First-principles data

r²SCAN+rVV10 run on LiBiO2 in P4/nmm finished: volume = 14 Å³/atom; vs measured: LiBiO2 (Ibam): volume 14.51 Å³/atom (diffraction)
r²SCAN with HSE06 band edges run on Ta2FePtSn2 in I-42d, No. 122, Sn-site Ga (GaSn), in the growth that favours it most finished: formation energy with Fermi level at valence band top (charge 0) = 1.25 eV, formation energy with Fermi level at valence band top (charge -1) = 1.26 eV
DFT (r2SCAN) run on α-ZnP2 in P43212, (001) surface, ending in Zn over P, from the bulk band edges finished: electron affinity = 3.5 eV
DFT (r2SCAN) run on ZrGeTe in P4/nmm, No. 129, (001) face, outermost layer Te, subsurface Zr finished: outer atoms move out from slab middle (Te) = 0.01 Å